First-principles data

Crystal  Space group  Case  experiment  Method  Result
BaCuScTeS2  Cmcm  -  -  HSE06  calculated direct gap Eg^dir 1.04 eV
KTlSe2  I-4m2  -  -  HSE06  calculated direct gap Eg^dir 1.20 eV
Na2CuP  P6_3/mmc  -  -  r²SCAN  calculated direct gap Eg^dir 0.12 eV
HfTiO4  Pnc2  spin-restricted  HfTiO4 (Pbcn): density = 7.21 g/cm³  HSE06  calculated direct gap Eg^dir 4.91 eV; volumetric mass density 7.15 g cm⁻³
Na3V2Te2O12  P1  -  -  HSE06  calculated direct gap Eg^dir 2.04 eV
CsScF4  P4/mmm  -  -  HSE06  calculated direct gap Eg^dir 8.42 eV
YBiO2Cl2  P4mm  -  -  HSE06  calculated direct gap Eg^dir 4.05 eV
Cs2LiAuS2  Cccm  -  -  HSE06  calculated direct gap Eg^dir 3.23 eV
Na3TeO3F3  R3  -  -  HSE06  calculated direct gap Eg^dir 4.63 eV
Zn2AlGe2As5  C2  -  -  HSE06  calculated direct gap Eg^dir 1.25 eV
NaSbS2  Fdd2  -  NaSbS2 (alloy, Fm-3m): smallest direct gap = 2.0 eV (film, optical absorption)  HSE06  calculated direct gap Eg^dir 1.69 eV
Fr4SnPo2Se  C2/c  -  -  HSE06  calculated direct gap Eg^dir 2.04 eV
Cr2O4(OH)·H2O  P1  -  -  HSE06  calculated direct gap Eg^dir 2.60 eV
BaAu2P4  Fddd  -  -  HSE06  calculated direct gap Eg^dir 1.08 eV
Cs2LiLaBi2  P4_2/nmc  -  -  HSE06  calculated direct gap Eg^dir 1.59 eV
RbZnSb  P-6m2  -  -  PBE  calculated direct gap Eg^dir 0.36 eV
LiY2NbO6  P2_1/c  -  -  HSE06  calculated direct gap Eg^dir 5.29 eV
Lu2Mn7O10  Cmc2_1  -  -  r2SCAN+U  calculated direct gap Eg^dir 2.38 eV
Cs2ZrF6  Fm-3m  -  -  HSE06  calculated direct gap Eg^dir 9.28 eV; volumetric mass density 3.74 g cm⁻³; ΔE vs. competing phases 23 meV/atom
tetragonal CsAuI3 perovskite  I4/mmm  -  band gap = 1.06 eV (powder, optical absorption edge)  HSE06  calculated direct gap Eg^dir 0.80 eV
LiYS2  R-3m  -  -  r2SCAN+rVV10  calculated direct gap Eg^dir 3.34 eV
Na5LaSe4  I-42d  -  -  r2SCAN+rVV10  calculated direct gap Eg^dir 2.66 eV
TiS2I2  C2/m  -  -  HSE06  calculated direct gap Eg^dir 1.70 eV
LaBe2H7  P2_1  -  -  HSE06  calculated direct gap Eg^dir 4.76 eV